DFT results

When La2CoNi (space group R3m) (at 4 GPa) is calculated with CHGNet 0.3.0 (machine-learned potential) (remark: doubtful: it relaxed to a cell whose proportions differ from the given one's by over 8%), the volume is 22.7 Å³/atom. When monoclinic Ag3Cu3Sn2 (space group Pm) ((001) plane strained biaxially by +0.8%) is calculated with DFT (r2SCAN), the volume is 16.7 Å³/atom. We ran BLYP+D3 on monoclinic Ga6P3As2Sb (space group Cm) ((010) plane strained biaxially by +1%) and found that its volume is 24.2 Å³/atom. In experiments on unstrained NiGe (Pnma), the volume is 13.40 Å³/atom (diffraction). When orthorhombic NiGe (space group Pnma) (+0.8% uniaxial strain along [100]) is calculated with PET-MAD-S 1.6 (machine-learned potential), the volume is 13.3 Å³/atom. We ran SevenNet-l3i5 (machine-learned potential) on ScTaO4 (space group Pc) (at 6 GPa) and found that its volume is 10.8 Å³/atom. Experiment gives InRh (Pm-3m) a volume of 16.32 Å³/atom (diffraction). When CsCl-type InRh (space group Pm-3m) is calculated with DFT (PBEsol), the volume is 16.2 Å³/atom. When InSc2AlO6 (space group R3) (+1% biaxial strain in the (0001) plane) is calculated with DFT (PBEsol), the volume is 11.2 Å³/atom. When orthorhombic CoFePt2Ni4 (space group Pmmm) is calculated with EAM (force field), the volume is 11.6 Å³/atom. We ran rVV10 on rhombohedral HfSiCSn (space group R3m) and found that its volume is 17.9 Å³/atom. We ran DFT (PBEsol) on Cd2SSe (space group Pmc21) and found that its volume is 26.5 Å³/atom. In the lab, unstrained MgGd2Ge2 (P4/mbm) shows a volume of 22.77 Å³/atom (diffraction). When MgGd2Ge2 (space group P4/mbm) (+1.5% uniaxial strain along [001]) is calculated with DFT (PBE), the volume is 23.3 Å³/atom. Experiment gives TlBr (Pm-3m) a volume of 31.52 Å³/atom (diffraction). When CsCl-type thallium(I) bromide (space group Pm-3m) is calculated with MS2, the volume is 30.9 Å³/atom. As measured, Cu (Fm-3m) has a volume of 11.79 Å³/atom (293 K, diffraction). When hcp Cu (space group P63/mmc) is calculated with PBE+D3(BJ), the volume is 11.4 Å³/atom. We ran SevenNet-l3i5 (machine-learned potential) on H2ZrMoO6 (space group R-3) and found that its volume is 9.4 Å³/atom. When InGaPAs (space group P3m1) is calculated with GFN1-xTB (tight binding), the volume is 24.4 Å³/atom. When monoclinic CoNi2B3 (space group C2/m) is calculated with MACE-MPA-0 (machine-learned potential), the volume is 7.9 Å³/atom. When orthorhombic AgCu5Sn2 (space group Amm2) is calculated with DFT (PBE), the volume is 15.5 Å³/atom. We ran DFT-LDA on orthorhombic HfWS5 (space group Pmn21) (under 2.5 GPa pressure) and found that its volume is 24.0 Å³/atom. We ran DFT-LDA on hexagonal Ca2H3PO6 (space group P-62m) (uniaxial strain ∥ [0001]: +1.2%) and found that its volume is 9.8 Å³/atom. As measured, unstrained MgTe (P63mc) has a volume of 33.00 Å³/atom (diffraction). We ran DFT (PBEsol) on wurtzite magnesium telluride (space group P63mc) ((11-20) plane strained biaxially by -1%) and found that its volume is 33.1 Å³/atom. We ran DFT (PBEsol) on monoclinic Mg2GaAl3O8 (space group Cm) (uniaxial strain ∥ [010]: +2.4%) and found that its volume is 10.1 Å³/atom. When tetragonal LaRh2As2 (space group P4/nmm) ((001) plane strained biaxially by +1.5%) is calculated with PET-OMAD-S (machine-learned potential), the volume is 18.5 Å³/atom. When orthorhombic Pb2CGe (space group Pmn21) is calculated with DFT (r2SCAN), the volume is 24.7 Å³/atom. When hexagonal AgSnN (space group P63mc) is calculated with DFT (PBE), the volume is 16.9 Å³/atom. We ran MACE-MPA-0 (machine-learned potential) on tetragonal Li6O2ClBr (space group P4/mmm) (uniaxial strain ∥ [001]: +3.6%) and found that its volume is 12.6 Å³/atom. When Chevrel phase Mo6CaS8 (uniaxial strain ∥ [0001]: +0.8%) is calculated with GFN1-xTB (tight binding), the volume is 17.8 Å³/atom. When monoclinic Pt2Pd2GeSi3 (space group Pm) (uniaxial strain ∥ [010]: -1.5%) is calculated with SevenNet-l3i5 (machine-learned potential), the volume is 15.6 Å³/atom. We ran DFT (PBE) on hexagonal ordered CrP0.5As0.5 (space group P-6m2) and found that its volume is 14.9 Å³/atom. When Ba2PbSnO6 (space group Fm-3m) (at 6 GPa) is calculated with DFT (PBEsol), the volume is 14.3 Å³/atom. When IrNiSi4 (space group R-3m) (at 2.5 GPa) is calculated with DFT (PBEsol), the volume is 14.0 Å³/atom. In experiments on TiSi2 (Fddd), the volume is 14.14 Å³/atom (diffraction). We ran PET-MAD-S 1.6 (machine-learned potential) on C54 TiSi2 (space group Fddd) and found that its volume is 13.9 Å³/atom. We ran DFT-LDA on Cs2ZrI6 (space group Fm-3m) (-0.8% biaxial strain in the (001) plane) and found that its volume is 39.6 Å³/atom.